[DFT (r2SCAN)] trigonal BiPtTe (bismuth platinum telluride) in P3m1, trigonal: V/N = 27 Å³ per atom
[DFT (r2SCAN)] rhombohedral PdSnF6 (palladium tin fluoride) in R-3, rhombohedral: V/N = 14 Å³ per atom
[DFT (r2SCAN)] orthorhombic barium monoaluminate in Ama2, orthorhombic: V/N = 15 Å³ per atom; vs observed: BaAl2O4 (P6322): volume 14.82 Å³/atom (diffraction)
[DFT (PBE)] orthorhombic LiGaF4 (lithium gallium fluoride) in C222_1, orthorhombic: V/N = 22 Å³ per atom